First-principles data

Calculations on Mo4RuAlN2 (P-6m2) with HSE yield a calculated bandgap of 0.00 eV.
With HSE12, we obtain for Ca3GeO5 (P-43m) a calculated bandgap of 4.52 eV.
With HSE, we obtain for CsRbBr2F2 (I4mm) (at 4 GPa) a calculated bandgap of 3.84 eV.
Calculations on CdPbAsSb (Cc) with TM yield a calculated bandgap of 0.00 eV.
Calculations on PbCdSSe (R3m) with HSE yield a calculated bandgap of 1.23 eV.
Calculations on MgScCu2 (Fm-3m) with rSCAN yield a calculated bandgap of 0.00 eV.
With GGA-PBEsol, we obtain for AlRuGa (Pmmm) a calculated bandgap of 0.00 eV.
Calculations on ScTiCu4Al2 (P4/mmm) with r²SCAN yield a calculated bandgap of 0.00 eV.
Calculations on Ba2SSe (R3m) with GLLB-SC yield a calculated bandgap of 4.33 eV.
Calculations on InGaNAs (R3m) (-3% biaxial strain in (0001), no Poisson relaxation) with TPSSh yield a calculated bandgap of 0.18 eV.
With DD-PBE0, we obtain for AlBr2I (P-1) (at 6 GPa) a calculated bandgap of 4.01 eV.
With HSE03+SOC, we obtain for Hf2CrIn (P4/mmm) (uniaxial [100] strain of +0.8%) a calculated bandgap of 0.00 eV.
With rev-vdW-DF2, we obtain for Ti4ZrV3C4 (R3m) a calculated bandgap of 0.00 eV.
Calculations on B3PAsSb (Cm) (uniaxial [100] strain of -0.8%) with DD-RSH-CAM yield a calculated bandgap of 1.32 eV.
Calculations on Co3Ir3Ni2Si4 (I-42m) with HSEsol yield a calculated bandgap of 0.00 eV.
Calculations on VFeSb (F-43m) with HSE yield a calculated bandgap of 1.46 eV.
Calculations on CuCNS (P63mc) with LDA yield a calculated bandgap of 1.93 eV. In experiments on CuCNS (P63mc), the band gap is 3.6 eV.
With GW (G0W0@PBE), we obtain for NaCl-type sodium bromide (uniaxial [110] strain of -1%) a calculated bandgap of 6.75 eV. Measurements on unstrained NaBr (Fm-3m) find a band gap of 7.4 eV.
With HSE, we obtain for magnesium germanium diphosphide (MgGeP2) (P-4m2) a calculated bandgap of 1.09 eV. Experimentally, MgGeP2 (sphalerite, F-43m) has a band gap of 2.0 eV.
Calculations on hcp Ni (P63/mmc) (+3% shear strain between [1-100] and [11-20]) with HSE (remark: doubtful: the cell isn't fully relaxed) yield a calculated bandgap of 0.00 eV. In experiments on unstrained Ni (Fm-3m), the band gap is 0 eV (a metal, no gap).
With HSE, we obtain for TaIr2 (Cmcm) a calculated bandgap of 0.00 eV.
Calculations on TiRhCu2 (P4/nmm) with HSE yield a calculated bandgap of 0.00 eV.
With optB88-vdW, we obtain for CaAuAs (P-6m2) (uniaxial [1-100] strain of +4.5%) a calculated bandgap of 0.00 eV.
Calculations on palladinite (palladium monoxide) with LAK yield a calculated bandgap of 0.00 eV. Experiment gives it an optical gap of 0.6 eV (298 K, diffuse reflectance).
With optB86b-vdW, we obtain for CoNiCuSn2 (P3m1) a calculated bandgap of 0.00 eV.
With GGA-PBEsol, we obtain for La4Cr4SeS (C2/m) (remark: not the ground state; doubtful) a calculated bandgap of 0.00 eV.
With HSE, we obtain for ScCu2Si2 (Fmmm) a calculated bandgap of 0.00 eV.
Calculations on ethanedioic acid (C2H2O4) (P2_1/c) (at 1 GPa) with HSE06+D3(BJ) yield a calculated bandgap of 5.02 eV.
With HSE, we obtain for RbTe (Pbam) a calculated bandgap of 1.63 eV.
Calculations on Ti4Mo3Ir (Pmmm) with HSE yield a calculated bandgap of 0.00 eV.
With GW (G0W0@r²SCAN), we obtain for Ca4N2Se (Cmcm) a calculated bandgap of 1.61 eV.
With LDA, we obtain for Sn3Si2Ge (Imm2) (-1.5% biaxial strain in the (001) plane, other dimensions held) (remark: doubtful: the gap is so narrow that the bands may be crossed or inverted) a calculated bandgap of 0.14 eV.